We ran DFT-r2SCAN on trigonal MgHg2ZnTe4 in P3m1 and found that its orientationally averaged effective hole mass (harmonic average) is 0.136 m₀.
When orthorhombic VGa in Cmcm (-1.5% biaxial strain in the (001) plane) is calculated with DFT-HSE06, the computed band gap Eg is 0.0 eV. In the lab, unstrained VGa (phase not stated) shows a band gap of 0 eV (a metal, no gap).
We ran vdW-DF3-opt2 on monoclinic BaLaTe2 in C2/m and found that its average volume per atom is 37 Å3/atom.
When triclinic LiAgIn2SeS3 in P1 is calculated with HSE12s, the longitudinal acoustic velocity (polycrystalline average) is 3.943 km s⁻¹, the transverse elastic wave velocity in the polycrystal is 1.992 km s⁻¹ and the Debye temperature from elastic constants is 228.7 K.
We ran DFT-PBEsol on trigonal Ni3Al2Sn in P-3m1 and found that its elastic stiffness coefficient c33 is 220.1 GPa, its elastic stiffness coefficient c44 is 46.07 GPa, its Poisson's ratio (Voigt–Reuss–Hill average) is 0.361, its longitudinal acoustic velocity (polycrystalline average) is 5.508 km s⁻¹, its transverse elastic wave velocity in the polycrystal is 2.572 km s⁻¹ and its Debye temperature from elastic constants is 367.6 K.
When SrIn2 in Imma is calculated with DFT-r2SCAN, the D_calc is 5.874 g/cm^3, the mean distance to the closest neighbouring atom is 3.120 Å, the length of lattice vector a is 5.084 Å, the b lattice parameter is 8.174 Å, the length of lattice vector c is 8.633 Å and the average of the 4 shortest interatomic distances from the In site is 2.998 Å.
When trigonal CsHgBiF6 in P3 is calculated with DFT-r2SCAN (remark: without LO-TO splitting), the highest phonon wavenumber at q = 0 (without LO–TO splitting) is 401 cm^-1.
We ran DFT-PBEsol on monoclinic In2AlPSb2 in Cm (at 1 GPa) and found that its average volume per atom is 29 Å3/atom.
When Cs2NaZnF6 in Fm-3m is calculated with DFT-r2SCAN (remark: without LO-TO splitting), the highest phonon wavenumber at q = 0 (without LO–TO splitting) is 408 cm^-1.
When cubic BaSi2 (+2.4% biaxial strain in the (001) plane) is calculated with PET-OMat-S (machine-learned potential), the average volume per atom is 27 Å3/atom. In the lab, unstrained BaSi2 (P-3m1) shows a volume of 25.20 Å³/atom (diffraction).
We ran N12 on rhombohedral In4GaP3As2 in R3m (+3% uniaxial strain along [11-20], other dimensions held) (remark: doubtful: the gap is so narrow that the bands may be crossed or inverted) and found that its computed band gap Eg is 0.0 eV.
When hexagonal SrPt3Al2 in P6/mmm is calculated with SCAN, the formation energy is -1.3 eV atom⁻¹.
When rhombohedral InAl4P4N in R3m is calculated with DFT-PBEsol, the frequency of the lowest Γ-point optical mode (negative values denote imaginary frequencies) is 48.56 cm^-1.
We ran Stillinger-Weber (force field) on monoclinic Cd2Hg3STe4 in Cm (-2.4% uniaxial strain along [010]) and found that its frequency of the lowest Γ-point optical mode (negative values denote imaginary frequencies) is 37.28 cm^-1.
When rhombohedral Bi6WO12 in R-3 is calculated with DFT-r2SCAN (remark: without LO-TO splitting), the highest phonon wavenumber at q = 0 (without LO–TO splitting) is 814 cm^-1.
When tetragonal In3AuBi4 in I-42m (on the lattice of In3AuSb4) is calculated with DFT-r2SCAN (remark: without LO-TO splitting), the highest phonon wavenumber at q = 0 (without LO–TO splitting) is 167 cm^-1.
When orthorhombic Ba2Sr2ZnCd in Amm2 is calculated with DFT-PBEsol, the longitudinal acoustic velocity (polycrystalline average) is 2.746 km s⁻¹, the transverse elastic wave velocity in the polycrystal is 1.632 km s⁻¹ and the Debye temperature from elastic constants is 158.1 K.
We ran DFT-r2SCAN on trigonal V4Cu2CN in P-3m1 and found that its average volume per atom is 11 Å3/atom.
We ran DFT-HSE06 on cotunnite (PbCl2) in Pnma and found that its computed band gap Eg is 4.9 eV. Experimentally, it has a band gap of 4.86 eV (orthorhombic, 5 K, from n=1 and n=2 excitons, assumed hydrogenic, exciton series).
We ran DFT-PBEsol on tetragonal Pd6Au2CdAg3 in I4mm and found that its formation energy is -0.1 eV atom⁻¹.
When rhombohedral In3GaAlSb5 in R3m is calculated with PET-OMAD-S (machine-learned potential), the average volume per atom is 32 Å3/atom.
When orthorhombic Ba2Cd2Au4ZnCu in C222 is calculated with PET-MAD-S 1.6 (machine-learned potential), the frequency of the lowest Γ-point optical mode (negative values denote imaginary frequencies) is 26.62 cm^-1.
We ran DFT-r2SCAN on hexagonal Hf4AlC2As in P-6m2 (on the lattice of Hf4SnC2As) and found that its computed band gap Eg is 0.0 eV.
When tetragonal Ba3Sc2O6 in I4/mmm is calculated with PET-MAD-S 1.6 (machine-learned potential), the elastic stiffness coefficient c44 is 45.56 GPa, the Poisson's ratio (Voigt–Reuss–Hill average) is 0.283, the longitudinal acoustic velocity (polycrystalline average) is 5.492 km s⁻¹, the transverse elastic wave velocity in the polycrystal is 3.019 km s⁻¹ and the Debye temperature from elastic constants is 391.5 K.
We ran DD-r²SCANH on triclinic AsSBr in P-1 (at 4 GPa) and found that its computed band gap Eg is 1.7 eV. Experiment gives AsSBr (phase not stated) at ambient pressure a band gap of 2.5 eV (thermal gap from conductivity, conductivity versus temperature).
We ran DFT-r2SCAN on cubic Sc2HgIn in Fm-3m and found that its frequency of the lowest Γ-point optical mode (negative values denote imaginary frequencies) is 87.38 cm^-1.
We ran DFT-PBEsol on tetragonal SrYZn in P4/nmm and found that its D_calc is 4.329 g/cm^3, its mean distance to the closest neighbouring atom is 3.045 Å, its length of lattice vector a is 4.908 Å, its length of lattice vector c is 7.705 Å and its average of the 5 shortest interatomic distances from the Zn site is 3.010 Å.
When CdZnSeTe in Pmm2 (+2% biaxial strain in the (001) plane) is calculated with DFT-r2SCAN, the E(ε) − E(0) is 3.431 meV/atom and the average in-plane stress (tensile positive) is 1.019 GPa.
When monoclinic Pb3SnSeS3 in Cm is calculated with DFT-r2SCAN, the mean interatomic distance between sulfur and its 6 nearest neighbouring atoms is 2.986 Å and the mean interatomic distance between selenium and its 6 nearest neighbouring atoms is 3.054 Å.
When rhombohedral V3Mo3Sn2 in R32 is calculated with DFT-PBEsol, the elastic stiffness coefficient c33 is 323.3 GPa, the elastic stiffness coefficient c44 is 111.9 GPa, the Poisson's ratio (Voigt–Reuss–Hill average) is 0.296, the longitudinal acoustic velocity (polycrystalline average) is 6.106 km s⁻¹, the transverse elastic wave velocity in the polycrystal is 3.286 km s⁻¹ and the Debye temperature from elastic constants is 439.1 K.
When monoclinic Fe4AlGaB4 in C2/m is calculated with DFT (LDA) (remark: doubtful: it includes the strain energy of another functional's geometry), the formation energy is -0.4 eV atom⁻¹.
When half-Heusler ScRhTe is calculated with DFT-PBEsol (remark: without LO-TO splitting), the highest phonon wavenumber at q = 0 (without LO–TO splitting) is 228 cm^-1.